Calculated properties

We ran TASK on Cd2ZnSe3 [P3m1, trigonal] (at the lattice parameters of Cd2ZnS3) and found that its calculated minimum vertical band gap is 2.259 eV. Experimentally, unstrained Cd2ZnSe3 (alloy, P63mc) has a band gap of 1.99 eV (295 K, photoluminescence).
When rhombohedral bismuth telluride [R-3m, rhombohedral] (under uniaxial strain of +1.6% in the [0001] direction) is calculated with HSE06+D3, the calculated minimum vertical band gap is 0.933 eV, the orientationally averaged effective hole mass (harmonic average) is 0.221 m₀, the strain energy per atom is 0.712 meV per atom and the uniaxial stress (+ tensile, − compressive) is 0.361 GPa. Experimentally, unstrained Bi2Te3 (R-3m) has a smallest direct gap of 0.18 eV and a hole mass of 0.2 m_e (300 K).
We ran HSE06 on beryllium telluride (BeTe) [F-43m, cubic] (+0.8% isotropic strain within the (111) plane) and found that its calculated minimum vertical band gap is 4.387 eV, its orientationally averaged effective hole mass (harmonic average) is 0.289 m₀, its strain energy per atom is 1.285 meV per atom and its mean in-plane stress (negative in compression) is 1.142 GPa. Experimentally, unstrained BeTe (F-43m) has a smallest direct gap of 4.1 eV (298 K).
When Zn2OCl2 [Fddd] (+1.5% uniaxial strain along [001]) is calculated with LAK, the calculated minimum vertical band gap is 3.155 eV.
We ran rev-vdW-DF2 on Sr2CaBr6 [C2/m] and found that its calculated minimum vertical band gap is 4.122 eV.
When barium borophosphate (BaBPO5) [P3_221, trigonal] is calculated with LC-ωPBE, the calculated minimum vertical band gap is 13.24 eV and the median energy of optical transitions is 21.16 eV.
When O3-NaScO2 is calculated with PBEsol, the calculated minimum vertical band gap is 4.674 eV.
When CaPS3 [R-3, rhombohedral] (under uniaxial strain of +4.5% in the [1-100] direction, other dimensions fixed) is calculated with rev-vdW-DF2, the calculated minimum vertical band gap is 2.669 eV.
We ran SCAN+rVV10 on Cs2PbTe2 [Ibam] (-2.4% biaxial strain in the (001) plane) and found that its calculated minimum vertical band gap is 1.797 eV.
When C2H8IN [C2/m, monoclinic] is calculated with rVV10, the calculated minimum vertical band gap is 4.232 eV.
When Sb4S3Se2Te [P3m1] (+0.75% uniaxial strain along [1-100]) is calculated with BEEF-vdW, the calculated minimum vertical band gap is 0.606 eV.
We ran HSE06 on RbNa5As2 [Immm, orthorhombic] (+1% (010) biaxial strain, out-of-plane dimension fixed) and found that its calculated minimum vertical band gap is 0.360 eV, its strain energy per atom is 0.777 meV per atom and its mean in-plane stress (negative in compression) is 0.367 GPa.
We ran HSE06 on CaTl2Se2O8 [R-3m, rhombohedral] and found that its calculated minimum vertical band gap is 5.634 eV.
When CuAgSb2S4 [Pmn21] is calculated with HSE06, the calculated minimum vertical band gap is 1.735 eV.
We ran HSE06 on ZnAl2SnN4 [I-42m] and found that its calculated minimum vertical band gap is 2.933 eV and its orientationally averaged effective hole mass (harmonic average) is 0.507 m₀.
We ran DSH on magnesium aluminate spinel (under uniaxial strain of -0.75% in the [111] direction) and found that its calculated minimum vertical band gap is 9.043 eV and its median energy of optical transitions is 16.91 eV.
We ran HSE06 on SrCaSnO4 [Cmcm] and found that its calculated minimum vertical band gap is 4.521 eV.
When Mg2Hg2SSe3 [R3m, rhombohedral] (under uniaxial strain of +1.5% in the [1-100] direction) is calculated with B1WC, the calculated minimum vertical band gap is 0.851 eV.
We ran rev-vdW-DF2 on strontium titanate (SrTiO3) [P4mm, tetragonal] (at the lattice parameters of BaTiO3) and found that its calculated minimum vertical band gap is 2.427 eV. When unstrained SrTiO3 (cubic perovskite) is measured, the smallest direct gap is 3.75 eV (Γ-Γ).
When C2H4N4 [P2_1/c, monoclinic] (pressure: 1 GPa) is calculated with GW (G0W0 from HSE06), the calculated minimum vertical band gap is 8.039 eV.
When Ca2TeSe2 [I4/mmm, tetragonal] is calculated with HSE06, the calculated minimum vertical band gap is 1.730 eV and the median energy of optical transitions is 4.748 eV.
We ran HSE06 on AgRhSe2 [R-3m, rhombohedral] and found that its calculated minimum vertical band gap is 1.275 eV.
When Cd3HgZnS5 [R3m] is calculated with HSE06, the calculated minimum vertical band gap is 1.600 eV.
When KNaPH [P3m1, trigonal] is calculated with HSEsol, the calculated minimum vertical band gap is 2.080 eV and the orientationally averaged effective hole mass (harmonic average) is 0.960 m₀.
When Al7P6Sb [Cm, monoclinic] is calculated with HSE06, the calculated minimum vertical band gap is 1.210 eV.
When Ga3Al5As3Sb5 [R3m, rhombohedral] is calculated with r2SCAN (remark: doubtful: the gap is so narrow that the bands may be crossed or inverted), the calculated minimum vertical band gap is 0.065 eV.
When InGa4N5 [Cm, monoclinic] (pressure: 6 GPa) is calculated with r2SCAN, the calculated minimum vertical band gap is 1.551 eV. As measured, InGa4N5 (alloy, P63mc) has a band gap of 2.66 eV (film, 45 nm, band-edge photoluminescence peak).
When Mg5BeNiS8 [Immm, orthorhombic] is calculated with HSE06, the calculated minimum vertical band gap is 1.399 eV.
When SiNH6F [R3m, rhombohedral] is calculated with HSE06+D3, the calculated minimum vertical band gap is 6.637 eV and the orientationally averaged effective hole mass (harmonic average) is 1.483 m₀.
When Cu2SiSe3 [Cc, monoclinic] is calculated with M05, the calculated minimum vertical band gap is 2.238 eV.
We ran HSE06 on C5RuSe5 [C2/c] (at 2 GPa) and found that its calculated minimum vertical band gap is 1.617 eV and its orientationally averaged effective hole mass (harmonic average) is 0.877 m₀.
When magnesium nitride (Mg3N2) [P-3m1, trigonal] is calculated with PBEsol, the calculated minimum vertical band gap is 1.665 eV. Measurements on Mg3N2 (anti-bixbyite, Ia-3) find a band gap of 2.8 eV.